1T-tantalum diselenide / optB86b-vdW / volume 21.8 Å³/atom; vs observed: TaSe2 (P63/mmc): volume = 21.58 Å³/atom (diffraction)
LaCeAl2O6 (lanthanum cerium aluminum oxide) (R32) / DFT-r2SCAN / volume 10.8 Å³/atom
CsSb2I7 (Fmm2) / r2SCAN+rVV10 / volume 44.1 Å³/atom
LiGaAs4 (lithium gallium arsenide) (F222) / r2SCAN+rVV10 / volume 22.1 Å³/atom
Ti2Pt2AlSb (I-42d) / DFT-PBEsol / volume 18.5 Å³/atom
NbTe3I (P-1) / r2SCAN+rVV10 / volume 34.9 Å³/atom
Mg5ZrTa2N8 (magnesium zirconium tantalum nitride) (P-1) / DFT-r2SCAN / volume 10.6 Å³/atom
Li2BaS2 (lithium barium sulfide) (I4/mmm) / r2SCAN+rVV10 / volume 20.0 Å³/atom